With HSEsol, we obtain for PdNiIn3 (P-3m1, no. 164) a calculated bandgap energy of 0.00 eV. With PBEsol, we obtain for the (010) surface of Cd3Hg2S4Te (Imm2) (8.5 Å film) a calculated direct gap Eg,dir of 0.574 eV. Calculations on a W atom occupying a vanadium lattice site (W_V) in tetragonal LaVO4 (I4_1/amd, no. 141) (sublattice concentration 1/6) with r2SCAN yield a calculated largest Eg near the Fermi energy of 3.507 eV and a calculated E_gap (HOMO-LUMO) of 0.000 eV. Experimentally, undoped LaVO4 (monoclinic monazite, P21/c) has a band gap of 3.4 eV (powder, 300 K, diffuse reflectance). Calculations on BaPb7Si4O16 (Pm, no. 6) with PBEsol yield a mean atomic volume of 15.2 Å3/atom. Calculations on a Fe atom occupying a Co lattice site (Fe_Co) (site 3 of 3) in RuCo6 (R-3m, no. 166) (doped with 16.7% iron) with PBEsol yield an a-axis length of 2.516 Å, a lattice constant c of 42.35 Å, a mean distance between the dopant and its 12 nearest neighbours of 2.500 Å and an atomic volume change ΔΩ/Ω0 of 1.075 %. Calculations on a (100) film of MgSnN2 (about 9 Å thick ({10-10} on the underlying hexagonal axes), with Si for the outermost Sn) with HSE06 yield a calculated direct gap Eg,dir of 2.095 eV. Calculations on Y5BiSc2O12 (P1, no. 1) with HSE06 yield a calculated bandgap energy of 4.84 eV. Calculations on an Al atom occupying a Ge lattice site (Al_Ge) in Ba5Ge2Bi (Fmmm, no. 69) (sublattice concentration 1/8) with HSE06 yield an average DOS within approximately ±0.4 eV of the Fermi level of 0.409 states/eV per atom. Calculations on a (110)-oriented surface of C49 TiSi2 (Cmcm, no. 63) (17.0 Å thick film) with OFR2 (remark: doubtful: it includes the strain energy of another functional's geometry) yield a surface energy σ of 1.94 J m-2. With PBEsol, we obtain for the (110) surface of Hf2NbCN2 (I4mm) (6.7 Å film) an average DOS within approximately ±0.2 eV of the Fermi level of 0.329 states/eV per atom. With HSE06, we obtain for a Cl atom occupying a F lattice site (Cl_F) in LiSrCuF6 (P312, no. 149) (sublattice concentration 1/18) an a-axis length of 5.197 Å, a lattice constant c of 5.264 Å, a mean distance between the dopant and its 2 nearest neighbours of 2.373 Å and an atomic volume change ΔΩ/Ω0 of 3.256 %. With HSE06, we obtain for a neutral Te antisite on the Si site (Te_Si) in Mn3Si2Te6 (P-31c, no. 163) (supercell of 44 atoms) (remark: not the ground state) a calculated E_gap (HOMO-LUMO) of 0.000 eV, a total magnetization of the cell of 60 μB and a largest single-site spin moment (m_max) of 4.694 μB.